Calculated properties

Al4Ag in I4/mmm, No. 139 was studied in EAM (force field), where its V/N equals 16.6 A^3/atom.

Within PBEsol, Ga2PC2 in I4/mmm, No. 139 is found to have a V/N of 11.4 A^3/atom.

Within Stillinger-Weber (force field), HgCdSSe in P3m1, No. 156 is found to have a V/N of 26.4 A^3/atom.

Mg2NaBO3F2 in R32, No. 155 (external pressure of 5 GPa) was studied in r2SCAN, where its V/N equals 11.3 A^3/atom.

TiWO4 in Cmmm, No. 65 ((001)-plane biaxial strain: -0.75%) was studied in revPBE, where its V/N equals 11.1 A^3/atom.

Within PET-OMat-S (machine-learned potential), WMoN2 in P-6m2, No. 187 ((0001)-plane biaxial strain: -1%) is found to have a V/N of 10.2 A^3/atom.

In5N2As3 in R3m, No. 160 was studied in PET-OMAD-S (machine-learned potential), where its V/N equals 22.7 A^3/atom.

As measured, unstrained WO3 (P21/c) has a volume of 13.24 Å³/atom (diffraction). cubic tungsten(VI) oxide (uniaxially strained by -3% along [110]) was studied in WC, where its V/N equals 13.7 A^3/atom.

Measurements on YAlO3 (P63/mmc) find a volume of 12.34 Å³/atom (diffraction). cubic perovskite yttrium orthoaluminate was studied in SevenNet-0 (machine-learned potential), where its V/N equals 10.3 A^3/atom.

Within SCAN, InAlSb2 in R3m is found to have a V/N of 31.9 A^3/atom.

Within PBE, FeAlBi2O6 in Amm2, No. 38 is found to have a V/N of 14.5 A^3/atom.

In experiments on SnCu2Ni (Fm-3m), the volume is 13.26 Å³/atom (diffraction). SnCu2Ni in P-6m2, No. 187 was studied in PET-OMat-S (machine-learned potential), where its V/N equals 16.1 A^3/atom.

Ti3SrBa2O9 in Amm2, No. 38 (uniaxially strained by -2.25% along [100]) was studied in PBE, where its V/N equals 13.1 A^3/atom.

Within PET-OMAD-S (machine-learned potential), Pd2Pt2GeSi3 in Pm, No. 6 ((001)-plane biaxial strain: +2%) is found to have a V/N of 15.3 A^3/atom.

CaNiZn in Imma (at 3 GPa) was studied in PBEsol, where its V/N equals 16.1 A^3/atom.

SnPb2I6 in P-3m1, No. 164 ((0001)-plane biaxial strain: +1.5%) was studied in rVV10, where its V/N equals 42.8 A^3/atom.

Within MACE-MPA-0 (machine-learned potential), Pb2TiTaO6 in P4/mmm is found to have a V/N of 13.3 A^3/atom.

Within PBE, Cs2IBr in Fm-3m (+1.6% biaxial strain in the (001) plane) is found to have a V/N of 48.9 A^3/atom.

Ru2Sr3O5Br2 in I4/mmm, No. 139 was studied in PBEsol, where its V/N equals 16.8 A^3/atom.

As measured, AgGaS2 (I-42d) has a volume of 21.30 Å³/atom (diffraction). Within PET-OMAD-S (machine-learned potential), silver thiogallate in Pmn21, No. 31 is found to have a V/N of 21.3 A^3/atom.

In5As2Sb3 in I-4m2 was studied in SevenNet-0 (machine-learned potential), where its V/N equals 33.7 A^3/atom.

Within PET-OMat-S (machine-learned potential), HMnSe2 in Cmcm, No. 63 is found to have a V/N of 19.2 A^3/atom.

Within MACE-MPA-0+D3(BJ) (machine-learned potential), AlB3N4 in Imm2 (at 1.5 GPa) is found to have a V/N of 9.1 A^3/atom.

Within PBEsol, NiRu in R-3m, No. 166 is found to have a V/N of 12.0 A^3/atom.